DFT results

In2CuNaSe4 (I-42m, tetragonal) by r2SCAN => average electron effective mass 0.10 m0
La2Pd2Cd (P4/mbm) by PBEsol (remark: doubtful) => D(E) averaged from about 0.2 eV below to about 0.2 eV above EF 0.705 states/eV per atom
MgSnPBi (I212121, orthorhombic) by PBEsol => mean atomic volume 29.9 Å³ per atom
NiFe2Zr3 (I4/mmm, tetragonal) by SevenNet-l3i5 (machine-learned potential) => enthalpy of formation -0.29 eV/atom
AlB2-type titanium diboride (P6/mmm, hexagonal), under uniaxial strain of +1.2% in the [11-20] direction by v2-sregTM => D(E) averaged from about 0.2 eV below to about 0.2 eV above EF 0.134 states/eV per atom
Zn3STe2 (Imm2, orthorhombic) by EV93 => average electronic part of the relative permittivity 7.111, directionally averaged long-wavelength refractive index 2.667
B-Ta2O5 (C2/c), +1.5% biaxial strain in the (001) plane by MACE-MPA-0+D3(BJ) (machine-learned potential) => mean atomic volume 12.3 Å³ per atom; vs experimental value: unstrained Ta2O5 (Pmmm): volume = 12.73 Å³/atom (diffraction)
NiCo4Ti (F-43m, cubic) by revTPSS (remark: doubtful) => net magnetic moment μ 0.94 μB/atom
Ga3AlSe3S (P3m1), at 4.5 GPa by rMGGAC => strong-absorption edge at α = 10 × 10⁴ cm⁻¹ 3.522 eV, power reflection coefficient at 589 nm 21.45 %, RI at 589 nm 2.726, extinction coefficient κ (λ = 589 nm) 0.000, RI at 193 nm 2.590, extinction coefficient κ (λ = 193 nm) 2.374
Sr3Mg2P4 (C2/m) by r2SCAN => enthalpy of formation -1.15 eV/atom
A15 PtMo3 (Pm-3n, cubic) by HISS => mean atomic volume 15.1 Å³ per atom; vs experimental value: volume = 15.50 Å³/atom (diffraction)
Sn2Si6C7Ge (R3m, rhombohedral) by PET-OMAD-S (machine-learned potential) => lowest optical-branch frequency at the BZ center (negative for an imaginary mode) 59.52 1/cm
AgBa2LiAs2 (P-6m2, hexagonal) by HSE06 => calculated band gap 1.08 eV
NiPt2Fe3 (C2/m, monoclinic) by HSE12s => calculated band gap 0.00 eV
C12H8AgN5O3 (C2, monoclinic) by HSE06+D3 => calculated direct band gap 3.350 eV
Cd2Sn4S3Te3 (P3m1, trigonal), with the lattice vectors of Sn4Ge2S3Te3 by TPSS => D(E) averaged from about 0.4 eV below to about 0.4 eV above EF 0.137 states/eV per atom
Sc2TiIn (P4/mmm) by HSE06 => mean atomic volume 21.6 Å³ per atom
Mn4BeSe3Te2 (Imm2, orthorhombic) by HSE06 (remark: not the ground state) => net magnetic moment μ 2.00 μB/atom
Mg5CdSSe5 (P3m1, trigonal) by PET-MAD-S 1.6 (machine-learned potential) => enthalpy of formation -1.37 eV/atom
W2Ir3Co3 (P-6m2) by r2SCAN => net magnetic moment μ 0.42 μB/atom
Ta2Nb3 (I4/mmm) by r2SCAN => D(E) averaged from about 0.2 eV below to about 0.2 eV above EF 1.419 states/eV per atom, Hill shear modulus 46.37 GPa, VRH-averaged elastic modulus E 128.5 GPa, C11 265.5 GPa, C12 145.2 GPa, C13 147.0 GPa
PbSrGe2O6 (Fm-3m, cubic), under uniaxial strain of +0.75% in the [111] direction by LDA => energy difference ΔE with respect to the unstrained lattice 0.669 meV atom⁻¹, uniaxial tensile stress (negative in compression) 2.588 GPa
Al4FeY2Ge2 (I4/mmm, tetragonal) by PBEsol+DMFT => maximum PM-phase persistent d-shell moment 0.230 μB, highest instantaneous on-site magnetic moment of the d electrons 1.622 μB, quasiparticle mass enhancement 1.139
Al3PdMn2 (P4/mmm, tetragonal), ferromagnetic (100) sheets with alternating magnetization by r2SCAN => net magnetic moment μ 0.00 μB/atom